LaNiIn (210) (Pnma, no. 62); RPBE; RPBE E_ads(N2, molecular): -0.35 eV
Zr6Ni7Sn6 (P-4m2, no. 115); r2SCAN; calculated Eg: 0.0 eV
Li6SbAs (I41/amd); r2SCAN; calculated Eg: 1.3 eV
KHf2Ti3C4O2 (P-3m1, no. 164); r2SCAN; crystallographic density Dx: 7.28 g/cm3; energy relative to competing phases: 34 meV atom⁻¹; cohesion energy: 6.92 eV/atom; Fermi-level density of states: 0.09 per eV per atom
CsGeOF (100) (Pna21, no. 33); r2SCAN; surface energy γ: 0.3 J m-2
MgTi4Ni5Pd10 (P4/m, no. 83); r2SCAN; crystallographic density Dx: 9.51 g/cm3; energy relative to competing phases: 42 meV atom⁻¹; cohesion energy: 4.77 eV/atom; Fermi-level density of states: 0.35 per eV per atom
CsCuTe (P213, no. 198); r2SCAN+rVV10; net magnetic moment μ: 0.0 μ_B/atom
CaGeO3 (R-3c); r2SCAN; crystallographic density Dx: 5.15 g/cm3; energy relative to competing phases: 74 meV atom⁻¹; cohesion energy: 5.36 eV/atom; vs experiment: CaGeO3 (perovskite, Pnma): density = 5.17 g/cm³
EuAl4 (I4/mmm); r2SCAN (remark: the magnetic order is undecided); max. atomic moment: 6.85 Bohr magnetons; magnetic polarization J: 0.78 T; absolute spin polarisation at the Fermi level: 20 %; energy of the lowest non-ferromagnetic order relative to the ferromagnetic state: 7 meV per magnetic atom; vs experiment: saturation moment per atom = 1.36 μB (tetragonal BaAl4-type, single crystal, in a saturating field, 2 K, magnetisation versus field)
Hf3MoO9 (P-1, no. 2); HSE06; calculated Eg: 4.0 eV
Fe4GaB4 (Immm); r2SCAN; bulk modulus: 227 GPa
LiMg7V15PO32 (P1); r2SCAN+U; max. atomic moment: 1.85 Bohr magnetons; magnetic polarization J: 0.06 T; energy of the lowest non-ferromagnetic order relative to the ferromagnetic state: -28 meV per magnetic atom
Zr2SiN4 (Fd-3m); r2SCANh; volume: 12 A^3/atom
Mo2Ni3Si (P63/mmc); r2SCAN; crystallographic density Dx: 9.11 g/cm3; energy relative to competing phases: 7 meV atom⁻¹; cohesion energy: 5.33 eV/atom; Fermi-level density of states: 0.72 per eV per atom
NaSnP (P63mc, no. 186); HSE06; calculated Eg: 1.1 eV; vs experiment: optical gap = 0.95 eV (from a Tauc plot for an indirect gap, at an unstated temperature, by diffuse reflectance)
AgCuWS4 (I222); DD-r2SCANH with spin-orbit coupling; calculated Eg: 2.6 eV
Ba4Ir9O27 (P-3m1); r2SCAN; volume: 15 A^3/atom
Lu2W3O12 (lutetium tungstate) (Ia-3d, no. 230); r2SCAN; calculated minimum vertical gap between the valence and conduction bands: 4.98 eV
Mg3BSb3 (P63/m, no. 176); r2SCAN+rVV10; net magnetic moment μ: 0.0 μ_B/atom
ordered Cs0.5Rb0.5InSbTe (P21/c, no. 14); r2SCAN+rVV10; volume: 41 A^3/atom
Hf3Sn2S8 (Pbam, no. 55); r2SCAN+rVV10; net magnetic moment μ: 0.0 μ_B/atom
Nb2Ni3Si Laves phase; r2SCAN; net magnetic moment μ: 0.5 μ_B/atom
Co2Pt5B2 (P-3m1, no. 164); LDA; crystallographic density Dx: 16.78 g/cm3; energy relative to competing phases: 209 meV atom⁻¹; Fermi-level density of states: 0.92 per eV per atom
BiInO4 (P2/c), (111) surface; r2SCAN; ionization potential (IP): 6.2 eV
ordered Ga0.25Al0.75N (P3m1, no. 156); r2SCAN; calculated Eg: 3.9 eV; vs experiment: Ga0.25Al0.75N (alloy, wurtzite, P63mc): band gap = 5.25 eV (film, 300 K, deep-UV photoluminescence)
W2B3 (P-3m1, no. 164); r2SCAN; enthalpy of formation: -0.3 eV/atom
TaIrGe (P-62m, no. 189); r2SCAN; crystallographic density Dx: 15.91 g/cm3; energy relative to competing phases: 304 meV atom⁻¹; cohesion energy: 6.69 eV/atom; Fermi-level density of states: 0.78 per eV per atom
ordered IrGe0.5Si0.5 (Pmn21, no. 31); r2SCAN; bulk modulus: 201 GPa
NbTe4 (niobium tetratelluride) (P4/ncc, no. 130); r2SCAN+rVV10; shear modulus μ: 26 GPa; tensile modulus: 64 GPa
BiRh2Te3 (P21/m, no. 11); r2SCAN; crystallographic density Dx: 8.80 g/cm3; energy relative to competing phases: 47 meV atom⁻¹; cohesion energy: 3.73 eV/atom; Fermi-level density of states: 0.29 per eV per atom
YThBeAl2Si3 (P63mc, no. 186); r2SCAN; shear modulus μ: 62 GPa; tensile modulus: 152 GPa
LiMn3Nb8O16 (P2); r2SCAN; crystallographic density Dx: 5.96 g/cm3; cohesion energy: 6.34 eV/atom; Fermi-level density of states: 0.119 per eV per atom